Calculated properties

## MnP2FeO6 (R3), -0.5% biaxial strain in the (0001) plane
MACE-MPA-0 (machine-learned potential) results
remark: doubtful: it relaxed to a cell whose proportions differ from the given one's by over 8%
total energy per atom referenced to zero strain: 0.231 meV/atom
mean in-plane stress σ∥ (positive = tensile): -0.380 GPa

## Cu2S4ZnZr (I-42m, tetragonal), [001] axis strained uniaxially by -0.75%
DFT-PBEsol results
a: 5.449 angstrom
length of lattice vector c: 10.42 angstrom
ρ: 4.423 g/cm³
average nearest-neighbour interatomic distance: 2.304 angstrom
d_min(S–first shell): 2.281 angstrom
longest S bond length in the first coordination shell: 2.425 angstrom

## anatase TiO2 (I41/amd)
GFN1-xTB (tight binding) results
arithmetic mean of the Voigt and Reuss shear moduli: 41.18 GPa
Hill-averaged Young's modulus: 111.4 GPa
ΔE (vs. C2/m phase): 76.28 meV/atom
Poisson's ratio (Voigt–Reuss–Hill average): 0.353
longitudinal wave speed cL in a polycrystal: 6.454 km s⁻¹
lab value: TiO2 (phase not stated): Poisson's ratio = 0.268 (single crystal); TiO2 (rutile, P42/mnm): shear modulus = 113.1 GPa, Young's modulus = 290 GPa, longitudinal speed of sound = 9.21 km/s (isotropic polycrystalline average)

## rock-salt AgCl, under biaxial strain of -3% in the (110) plane
PET-OMAD-S (machine-learned potential) results
average volume per atom: 19.9 Å³ per atom
lab value: unstrained AgCl (Fm-3m): volume = 21.33 Å³/atom (diffraction)

## Ge3O8Zr (C222, orthorhombic)
MACE-MPA-0 (machine-learned potential) results
average volume per atom: 11.9 Å³ per atom

## CdHg2S3 (Cm), -1% biaxial strain in the (100) plane
PBEsol+D3(BJ) results
calculated minimum direct band gap: 0.148 eV

## Cd4HgSSe4 (R3m), at 2 GPa
DFT-PBE results
average volume per atom: 27.7 Å³ per atom

## Mg2O3Zn (P-3m1, trigonal)
DFT-PBEsol results
calculated minimum direct band gap: 3.142 eV

## AlInSe2 (Cm, monoclinic), +2% [100] uniaxial strain, lateral dimensions fixed
PBE+D3(BJ) results
average nearest-neighbour interatomic distance: 2.581 angstrom
d_min(In–first shell): 2.678 angstrom
longest In bond length in the first coordination shell: 2.801 angstrom

## niccolite (AsNi)
AM05 results
electronic density of states near the Fermi level (within about 0.2 eV): 0.561 states/eV per atom
average vF: 5.442 10⁵ m/s

## ClHSr (P4/nmm, tetragonal)
HSE06@PBE results
calculated minimum direct band gap: 5.111 eV

## Al4CdO7 (C2/c, monoclinic)
WC results
calculated minimum direct band gap: 3.093 eV